Calculated properties

At the DFT-LDA level, MgCdGe2O4 [P4mm] shows a hole mass (harmonic mean over directions) of 1.273 m_e.

In experiments on Cu2CdSnSe4 (tetragonal, I-42m) at ambient pressure, the density is 5.75 g/cm³ (experimental). At the DFT (PBEsol) level, copper cadmium tin selenide [P-3m1, no. 164] (pressurized to 5 GPa) shows a lattice constant a of 3.816 Å, a lattice constant c of 14.92 Å, a density of 5.947 g/cm³, a mean distance to the nearest neighbour of 2.312 Å and a mean distance from the Se site to its first shell of neighbours of 2.189 Å.

According to DFT (r2SCAN), MoReS3Se [P3m1, no. 156] (-3% strain applied along the [1-100] axis) has a density of states within about 0.2 eV of the Fermi level of 0.354 states/eV per atom.

At the DFT-LDA level, WMo3N2 [Imm2] shows a density of states within about 0.4 eV of the Fermi level of 0.573 states/eV per atom and an energy relative to the Pmm2 order of -5.510 meV/atom.

According to PET-OMAD-S (machine-learned potential), Ti3Ta2 [P3m1, no. 156] has a formation energy of 0.10 eV/atom.

At the PET-OMat-S (machine-learned potential) level, SbGa4P3As2 [R3m, no. 160] shows a formation energy of -0.19 eV/atom.

According to PBE+U, CaCrF5 [C2/c] has a largest spin moment on one atom of 2.900 μB.

At the DFT (r2SCAN) level, LiLaCdSb2 [Pmmm, no. 47] shows a density of states within about 0.2 eV of the Fermi level of 0.330 states/eV per atom, a shear modulus (Hill average) of 24.34 GPa, a Young's modulus (Hill average) of 62.87 GPa, a Poisson's ratio (Hill average) of 0.291, a longitudinal speed of sound in a polycrystal of 3.615 km/s and a transverse speed of sound in a polycrystal of 1.962 km/s.

According to HSE06+D3(BJ)-ATM, Y2Al5GaN8 [P4/mmm] has a theoretical smallest direct gap of 3.105 eV.

According to DFT-LDA, GeInSb3S7 [P3m1] has an electron effective mass of 0.23 m_e.

According to DFT (PBEsol), HfTi3O8 [Cmmm, no. 65] ((010)-plane biaxial strain: +0.75%) (remark: doubtful) has an electron effective mass of 1.01 m_e.

According to DFT (r2SCAN), CaSrTi2O6 [Amm2, no. 38] has a volume of 11.8 Å³/atom.

At the DFT (r2SCAN) level, K4Cd2CS2 [P4/mmm, no. 123] shows a volume of 26.7 Å³/atom.

At the DFT (PBEsol) level, Ni4SiGe3 [Pm, no. 6] (sheared by +1.2% between the [001] and [010] axes) shows a density of states within about 0.2 eV of the Fermi level of 0.271 states/eV per atom, an energy relative to the unstrained cell of 0.504 meV/atom and a shear stress of 1.085 GPa.

According to DFT (PBEsol), V2CSi [R-3m, no. 166] has a density of 5.247 g/cm³, a mean distance to the nearest neighbour of 2.152 Å, a lattice constant a of 2.863 Å, a lattice constant c of 19.00 Å and a mean distance from the V site to its 3 nearest neighbours of 1.989 Å.

At the PET-MAD-S 1.6 (machine-learned potential) level, GeSiO4 [Cmmm] shows a volume of 8.5 Å³/atom.

According to DFT (PBE), tetragonal bilayer strontium ruthenate (-1% strain applied along the [100] axis) has a magnetic moment of 0.33 μB/atom.

At the DFT (PBEsol) level, CaMn2S3 [P-3m1, no. 164] shows a density of states within about 0.2 eV of the Fermi level of 0.456 states/eV per atom, a spin polarisation near the Fermi level of 41.85 % and a largest spin moment on one atom of 4.112 μB.

At the PBEsol+U level, NiTa2O6 [P42/mnm] (spins alternating (001) planes) shows a magnetic moment of 0.00 μB/atom.

According to WC, simple cubic bismuth [Pm-3m, no. 221] has a density of states within about 0.2 eV of the Fermi level of 0.564 states/eV per atom.

At the PET-OMat-S (machine-learned potential) level, Ta2SiGe [Pmmm] (remark: without LO-TO splitting) shows a highest zone-center phonon of 334 cm-1.

When Ni (Fm-3m) is measured, the volume is 10.94 Å³/atom (diffraction). According to DFT (PBE), nickel [I4/mmm, no. 139] has a volume of 10.8 Å³/atom.

At the HSE06@PBE level, KPt2S3 [R-3m, no. 166] shows a theoretical band gap of 2.12 eV.

According to DFT (PBE), RuMn3O8 [Pm, no. 6] (+1.6% axial strain along [100] at fixed cross-section) (remark: not the ground state; doubtful) has a mean distance to the nearest neighbour of 1.914 Å, a shortest distance from Ru to its first shell of neighbours of 1.950 Å and a longest distance from Ru to its first shell of neighbours of 2.019 Å.

At the DFT (PBEsol) level, TiCo4Al [F-43m] shows a theoretical band gap of 0.00 eV.

At the DFT (PBE) level, nickel monoaluminide [P-6m2, no. 187] shows a density of states within about 0.2 eV of the Fermi level of 0.402 states/eV per atom and a mean Fermi velocity of 6.012 10⁵ m/s.

According to DFT (r2SCAN), PtAu [R-3m, no. 166] has a volume of 16.3 Å³/atom.

At the mBJ level, sodium germanate [Cmc21, no. 36] (pressurized to 10 GPa) shows an electron effective mass of 0.64 m_e.

At the DFT (PBEsol) level, Ge3Si [P3m1] shows a formation energy of 0.03 eV/atom.

Experiment gives InGaP2 (alloy, F-43m) a band gap of 1.9 eV (295 K). According to PBEsol0, CuAu-ordered InGaP2 has a theoretical smallest direct gap of 2.320 eV.

According to DFT (PBEsol), CdMgTe2 [P3m1] (+0.8% biaxial strain in the (0001) plane) has an electron effective mass of 0.11 m_e.

At the DFT (PBEsol) level, potassium niobate [Pm-3m, no. 221] ((001)-plane biaxial strain: -1%) shows an energy relative to the unstrained cell of 4.106 meV/atom and a mean in-plane stress, positive in tension of -4.944 GPa.